Simulation summary

## monoclinic Cu<sub>2</sub>ZnSiSSe<sub>3</sub> [Cm], (010)-oriented surface, d<sub>slab</sub> = 11.5 Å
PBEsol results
computed VBM–CBM gap: 1.2 eV

## orthorhombic Rb<sub>4</sub>I<sub>3</sub>BrF<sub>4</sub> [Amm2]
HSEsol results
computed VBM–CBM gap: 2.7 eV

## La2CoCuO6 [R-3], (11-20) surface, 10.9 Å film
BEEF-vdW results
computed VBM–CBM gap: 0.0 eV

## tetragonal MnFe<sub>2</sub>CoPt<sub>2</sub> [P4mm], (110)-oriented surface, d<sub>slab</sub> = 3.7 Å
LDA results
computed VBM–CBM gap: 0.0 eV

## orthorhombic Ag<sub>7</sub>Cu [Cmmm], (100)-oriented surface, d<sub>slab</sub> = 11.7 Å
HSE06 results
computed VBM–CBM gap: 0.0 eV

## monoclinic Zr<sub>2</sub>N<sub>2</sub>O [C2/m], (010)-oriented surface, d<sub>slab</sub> = 8.5 Å
HSE12s results
computed VBM–CBM gap: 2.6 eV

## monoclinic Ti<sub>4</sub>InGa [C2/m], (100)-oriented surface, d<sub>slab</sub> = 13.5 Å
LDA results
computed VBM–CBM gap: 0.0 eV

## hexagonal CaZnOS [P6<sub>3</sub>mc]
HSE06 results
computed VBM–CBM gap: 4.0 eV
lab value: band gap 4.27 eV (powder, diffuse reflectance)

## monoclinic Pt<sub>2</sub>SSe<sub>3</sub> [Pm], two-dimensional structure, layer count 1
LDA results
computed VBM–CBM gap: 1.4 eV

## rhombohedral Ga<sub>3</sub>AlN<sub>4</sub> [R3m], (11-20)-oriented surface, d<sub>slab</sub> = 4.7 Å
HSE06 results
computed VBM–CBM gap: 2.5 eV
lab value: Al0.25Ga0.75N (alloy): optical gap 4.2 eV (film, nanostructure, 10 K, approximate absorption edge, waveguide layer in GaN quantum dot heterostructure, photoluminescence excitation)

## monoclinic Ti<sub>2</sub>TaW<sub>2</sub>Mo<sub>4</sub> [C2/m], (001)-oriented surface, d<sub>slab</sub> = 20.1 Å
HSE06 results
computed VBM–CBM gap: 0.0 eV

## K4ZnSb2 [R-3m], (10-10) surface, 6.9 Å film
HSE06 results
computed VBM–CBM gap: 0.0 eV